formula; symmetry; case; functional; remark; result; expt.
Sn2SSe3; -; two-dimensional (2D) nanosheet; PBE; -; E_vac − E_CBM 5.2 eV; -
SSi3O8; C2; -; PBEsol; -; ΔEf -2.3 eV per atom; -
MoReP2; P-3m1; -; SevenNet-l3i5 (machine-learned potential); -; cell volume per atom 14 Å³/atom; -
HfTaPtZn; P4mm; -; r2SCAN; doubtful; "unit cell dimension c 5.833 Å; average distance from the Hf site to its 10 nearest neighbors 2.859 Å"; -
PtNi3GeSi3; Pm; -; WC; -; near-Fermi-level density of states (DOS, window half-width ≈ 0.2 eV) 0.307 states/eV per atom; -
AlB2N3; R32; -; r2SCAN+rVV10; -; electron effective mass m* 0.67 m_0; -
In2GaPSb2; Imm2; -; LDA; -; ΔEf -0.1 eV per atom; -
Sr2ZrSnO6; P4/mbm; -; r2SCAN; -; "density 5.858 g/cm^3; average nearest-neighbor distance 2.175 Å; a-axis lattice constant 5.747 Å; unit cell dimension c 8.260 Å"; -
WReTe4; P-6m2; -; r2SCAN; -; "near-Fermi-level density of states (DOS, window half-width ≈ 0.2 eV) 0.300 states/eV per atom; spin polarisation in the vicinity of the Fermi level 78.77 %; maximum site-projected spin moment 0.997 Bohr magnetons"; -
Al3NbC4; Cmmm; -; PET-OMat-S (machine-learned potential); -; cell volume per atom 10 Å³/atom; -
AgI; F-43m; -; r2SCAN; -; cell volume per atom 36 Å³/atom; volume 34.31 Å³/atom (diffraction)
ScInAl2N4; P3m1; -0.75% (11-20) biaxial strain; PBE; -; "reciprocal of the direction-averaged inverse hole effective mass 0.740 m_0; ΔE vs. the undeformed cell 1.332 meV atom⁻¹; mean in-plane normal stress in the tension-positive convention -2.073 GPa"; -